Computed values

| formula | space group | system | measured | theory | remark | formation energy [eV per atom] |
|---|---|---|---|---|---|---|
| HfTiN2 | Pmmn | - | - | GGA-PBE | - | -1.7 |
| HfSSe | P3m1 | sheet, 1 layer | - | MACE-MPA-0+D3(BJ) (machine-learned potential) | - | -1.4 |
| L12 AuPd$_{3}$ | - | - | - | PET-OMat-S (machine-learned potential) | - | -0.1 |
| Cd2SeS | Pmn21 | - | - | r²SCAN | - | -0.8 |
| ZrWTe$_{8}$ | P422 | - | - | MACE-MPA-0 (machine-learned potential) | - | -0.3 |
| AlBN$_{2}$ | Imm2 | - | - | DFT-LDA | doubtful: it includes the strain energy of another functional's geometry | -1.4 |
| CoNiB$_{2}$ | C2/m | - | - | MACE-MPA-0 (machine-learned potential) | - | -0.3 |
| YInScAlO$_{6}$ | R3 | - | - | MACE-MPA-0 (machine-learned potential) | - | -3.0 |
| Hf$_{3}$Fe$_{3}$PbGe$_{2}$ | P$\bar{6}$2m | - | - | GGA-PBEsol | - | -0.4 |
| ScInO$_{3}$ | R32 | - | - | GGA-PBEsol | doubtful: it includes the strain energy of another functional's geometry | -2.6 |
| BaSi$_{2}$ | P4$_{3}$32 | - | BaSi2 (Pnma): formation enthalpy -36.6 kcal/mol (298 K) | GGA-PBEsol | - | -0.4 |
| TaMoS$_{4}$ | Pmmn | atomically thin sheet, 1 ML | - | GGA-PBE | doubtful: it includes the strain energy of another functional's geometry | -1.0 |
| ordered Ta$_{0.5}$Nb$_{1.5}$O$_{5}$ | Pm | - | - | MACE-MPA-0 (machine-learned potential) | - | -2.7 |
| AgInSn | Cm | - | - | PET-OMat-S (machine-learned potential) | - | 0.0 |
| SOD-MgO | - | - | MgO (NaCl type, Fm-3m): formation enthalpy -601.7 kJ/mol (298 K) | GGA-PBE | - | -2.6 |
| WC-type NbN | P$\bar{6}$m2 | - | NbN (phase not stated): formation enthalpy -235.1 kJ/mol (298 K) | GGA-PBE | - | -1.2 |
| SnGe | C2/m | - | - | GGA-PBEsol | - | 0.1 |
| SnPtS$_{4}$ | - | atomically thin sheet | - | DFT-LDA | doubtful: it includes the strain energy of another functional's geometry | -0.5 |
| ferroselite (FeSe$_{2}$) | - | - | formation enthalpy -109 kJ/mol (give or take 0.052, at 298 K) | rSCAN | doubtful: it includes the strain energy of another functional's geometry | -0.3 |
| ZnCd3Cl6Br2 | P3m1 | - | - | PBE+D3 | doubtful: it includes the strain energy of another functional's geometry | -1.1 |
| Sb$_{2}$S$_{3}$ | C2/m | atomically thin sheet, 1 ML | - | DFT-LDA | doubtful: it includes the strain energy of another functional's geometry | -0.3 |
| PbSnGeTe4 | R3m | - | - | PET-OMAD-S (machine-learned potential) | doubtful: it includes the strain energy of another functional's geometry | -0.2 |
| Hg$_{5}$ZnSe$_{3}$Te$_{3}$ | Cm | - | - | r²SCAN | - | -0.3 |
| PtPdNi$_{2}$Ge$_{4}$ | Pm | - | - | GGA-PBE | doubtful: it includes the strain energy of another functional's geometry | -0.4 |